rVV10 run on PdCrO2 [R-3m] finished: site-resolved spin magnetic moment of Cr = 2.21 Bohr magnetons [lab value: ordered moment 2.2 μB (for Cr, at 2 K, by neutron diffraction, on a single crystal)]
PBE+D3 run on K3Cr2P3S12 [#14] (remark: it relaxed far from the starting structure) finished: site-resolved spin magnetic moment of Cr = 2.55 Bohr magnetons
optB86b-vdW run on marcasite-type CrSb2 finished: site-resolved spin magnetic moment of Cr = 2.57 Bohr magnetons [lab value: ordered moment 1.94 μB (marcasite/loellingite type, for Cr, 4 K, neutron diffraction)]
PBE+U run on MgCr2O4 [Fd-3m] finished: site-resolved spin magnetic moment of Cr = 2.47 Bohr magnetons [lab value: ordered moment 2.63 μB (for Cr, 4.2 K)]
HSE06 run on CrSi [#198] finished: site-resolved spin magnetic moment of Cr = 2.98 Bohr magnetons
HSE06 run on spinel CdCr2O4 [Fd-3m] finished: site-resolved spin magnetic moment of Cr = 2.49 Bohr magnetons
HSE06+D3 run on Sr3Cr2O8 [#166] finished: site-resolved spin magnetic moment of Cr = 0.75 Bohr magnetons
HSE06+D3 run on Cr3Si [#223] finished: site-resolved spin magnetic moment of Cr = 3.14 Bohr magnetons
LAK run on YCrO4 [I41/amd] finished: site-resolved spin magnetic moment of Cr = 0.85 Bohr magnetons
optB86b-vdW run on CdCr2Se4 spinel finished: site-resolved spin magnetic moment of Cr = 2.86 Bohr magnetons
BEEF-vdW run on Cr7C3 [Pnma] finished: site-resolved spin magnetic moment of Cr = 0.00 Bohr magnetons
BLYP run on Cr2N [#162] finished: site-resolved spin magnetic moment of Cr = 1.23 Bohr magnetons